DFT results

PBE+U gives inverse spinel CuFe2O4 [#74] an a of 5.863 angstrom, a unit-cell edge length b of 5.808 angstrom and a lattice constant c of 9.012 angstrom.

HSE gives defect chalcopyrite ZnIn2Te4 (structure from r2SCAN with the rVV10 vdW correction) a calculated electronic band gap of 1.69 eV. In the lab, it shows a band gap of 1.4 eV (indirect, photoconductivity).

r²SCAN+D4 predicts that K2Hg3Sn2S8 [Aea2] has an atomic volume of 27.5 Å3/atom. As measured, it has a volume of 27.20 Å³/atom (293 K, diffraction).

optB88-vdW gives CoP [#62] a B0 of 185 GPa.

r²SCAN+D3 predicts that rock-salt HoN has a ΔHf of -2.11 eV per atom. Measurements on it find a formation enthalpy of -356 kJ/mol (rock salt).

MS2 gives 1T-TiSe2 [P-3m1] an elastic stiffness constant C33 of 15.4 GPa, an elastic stiffness constant C44 of 6.9 GPa and an elastic stiffness constant C66 of 41.5 GPa. As measured, it has a C33 of 39 GPa, a C44 of 14.3 GPa and a C66 of 39 GPa (trigonal, single crystal, inelastic neutron scattering).

r²SCAN+rVV10 gives zincospiroffite (Zn2Te3O8) a crystal cohesive energy of 3.92 eV per atom.

PBE+D3 gives C15 LuRh2 [Fd-3m] an atomic volume of 16.9 Å3/atom. Experiment gives LuRh2 (Fd-3m) a volume of 16.99 Å³/atom (diffraction).

diffusion Monte Carlo predicts that CaF2 [#225] (using the r²SCAN-relaxed structure) has a crystal cohesive energy of 5.41 eV per atom. Experiment gives CaF2 (Fm-3m) a cohesive energy of 370 kcal/mol (total bonding energy per mole of formula units).

BLYP predicts that hcp Zn (remark: it relaxed far from the starting structure) has a speed of sound for longitudinal waves of 3.22 km/s, a shear sound velocity of 1.85 km/s and a T_Debye of 198 K. Experiment gives it a longitudinal speed of sound of 4187 m/s (293 K), a transverse speed of sound of 2.35 km/s (hcp) and a Debye temperature of 308 K (calorimetric, from low-temperature heat capacity).

HSEsol gives defect chalcopyrite CdIn2Te4 [#82] a calculated electronic band gap of 1.65 eV. Measurements on it find a band gap of 1.27 eV (optical absorption).

optB86b-vdW predicts that 1T-NiTe2 [#164] has a Ni spin moment of 0.00 μ_B.